1. (001)-oriented orthorhombic Au1 Ga1 surface [Pnma], 12.6 Å thick film: PBEsol+D3 computed band gap 0.00 eV; vs measured: bulk Au1 Ga1 (B31, Pnma): band gap = 0 eV (a metal, no gap)
2. lonsdaleite (C) [P63/mmc], (0001) surface, 10.4 Å film, hydrogen-capped: PBEsol computed Eg (direct) 2.462 eV; vs measured: bulk C (diamond, Fd-3m): smallest direct gap = 7.35 eV
3. Ti2WGe6 [C222]: PBEsol DOS within ~0.2 eV of EF 0.310 states/eV per atom, G_VRH 116.0 GPa, isotropic Young's modulus in the Voigt–Reuss–Hill (VRH) scheme 277.0 GPa
4. orthorhombic Ca2 H4 Ni1 [Cmmm], Pb-for-Ca substitution, 1/8 substitution: RPBE (remark: doubtful: it includes the strain energy of another functional's geometry) substitution energy 1.28 eV
5. GeSe2 [Fdd2], (010) surface, 10.1 Å film: PBE EA 4.78 eV
6. trigonal ordered MoSe0.5Te1.5 [P3m1], Sb-for-Te substitution (site 2 of 3), dopant: Sb, 16.7%: rVV10 unit-cell edge length a 3.529 angstrom, lattice constant c 13.79 angstrom, ⟨d⟩ from the doped site to its 3 NNs 2.843 angstrom, volume change per atom -1.551 %
7. FeO [P42/mmc]: SevenNet-l3i5 (machine-learned potential) (remark: not the ground state) V/N 12.7 Å^3/atom; vs measured: FeO (R-3m): volume = 10.07 Å³/atom (8 K, diffraction)
8. (11-20)-oriented rhombohedral ordered PbS0.8Se0.2 surface [R-3m], 4.3 Å thick film: PBE IP 4.81 eV
9. Si-II: PBEsol unit-cell edge length a 4.774 angstrom, lattice constant c 2.639 angstrom, ρ 3.101 g/cm3, average distance from each atom to its closest neighbor 2.477 angstrom, average bond length from Si to its 6 closest atoms 2.531 angstrom; vs measured: Si (Fd-3m): density = 2.33 g/cm³ (bulk)
10. MgPbSeTe [R3m], (11-20) surface, 4.3 Å film: LDA (remark: doubtful: it includes the strain energy of another functional's geometry) surface energy γ 0.33 J m⁻²
11. monoclinic S6 Sn2 V1 [C2/m]: PBE+D3(BJ) V/N 20.5 Å^3/atom
12. monoclinic ordered WSe1.5S0.5 [Cm], isolated sheet, 2L: LDA (remark: doubtful) IP 5.31 eV
13. (11-20)-oriented trigonal Fe1 Mn1 Ni1 surface [P3m1], 4.9 Å thick film: PBE (remark: doubtful: it includes the strain energy of another functional's geometry) surface energy γ 2.83 J m⁻²
14. RbInTe2 [I4/mcm], (101) surface, 11.3 Å film: r2SCAN EA 3.20 eV
15. Pd3Sb2Se2 [C2/m]: RPBE V/N 22.2 Å^3/atom
16. Se1 Zn1, (110) surface slab, roughly 12 Å in thickness, outermost Se sites occupied by Te: PBE EA 3.78 eV
17. (110)-oriented monoclinic Mo1 N1 W1 surface [P2/m], 4.9 Å thick film: r2SCAN surface energy γ 1.84 J m⁻²
18. orthorhombic Au1 La2 Pt3 Si4 [Amm2]: PET-OMat-S (machine-learned potential) V/N 19.3 Å^3/atom
19. 1T-Nb2CS2 [P-3m1], isolated sheet, 1-layer: LDA formation energy per atom -1.05 eV/atom
20. (0001)-oriented trigonal Ni1 Si2 surface [P-3m1], 21.2 Å thick film: PBE (remark: doubtful: it includes the strain energy of another functional's geometry) surface energy γ 1.44 J m⁻²
21. (111)-oriented alpha-Fe surface, 4.0 Å thick film: optB88-vdW total magnetic moment per atom 2.57 μB per atom
22. hexagonal Na1 P1 Sn1 [P6_3mc], Al-for-Sn substitution, 1/8 substitution: MACE-MPA-0 (machine-learned potential) substitution energy 0.01 eV
23. (100)-oriented tetragonal Co1 Fe1 Ni1 surface [I4mm], 6.1 Å thick film: WC DOS within ~0.2 eV of EF 0.983 states/eV per atom, spin polarization around the Fermi energy -67.11 %, largest on-site spin moment 3.006 μB
24. orthorhombic Cd1 O1 [Cmc2_1], In-for-Cd substitution, 6.25% In doping, +1% biaxial strain in the (11-20) plane: PBEsol unit-cell edge length a 3.585 angstrom, lattice constant b 6.364 angstrom, lattice constant c 5.742 angstrom, ⟨d⟩ from the doped site to its 4 NNs 2.089 angstrom, volume change per atom -0.043 %
25. orthorhombic ordered Sn0.3125Ge0.6875 [Pmm2], Ga-for-Sn substitution (site 1 of 3), 1/10 substitution: PBE DOS within ~0.4 eV of EF 0.116 states/eV per atom
26. (110)-oriented alpha-CsCl surface [Pm-3m], 14.1 Å thick film: LDA EA 1.11 eV
27. monoclinic Nb1 S1 Se1 [Pm]: PBE+D3(BJ) (remark: doubtful: it relaxed to a cell whose proportions differ from the given one's by over 8%) DOS within ~0.4 eV of EF 0.662 states/eV per atom
28. (11-20)-oriented hexagonal Ag3 Pd1 surface [P-6m2], 4.2 Å thick film: PBEsol surface energy γ 1.36 J m⁻²
29. calcite-type NaNO3, neutral N monovacancy, relative to the pure elements, supercell of 40 atoms: LDA (remark: doubtful: it includes the strain energy of another functional's geometry) E_f 3.46 eV
30. monoclinic Al1 Ga1 In4 N6 [Cm]: r2SCAN+rVV10 electron effective mass 0.10 mₑ
31. tetragonal ordered Ba0.5Sr0.5Si2 [I-4m2]: PBEsol V/N 23.3 Å^3/atom
32. GaAlP2 [I-42d], (110) surface, 9.6 Å film: r2SCAN+D3(BJ) EA 4.46 eV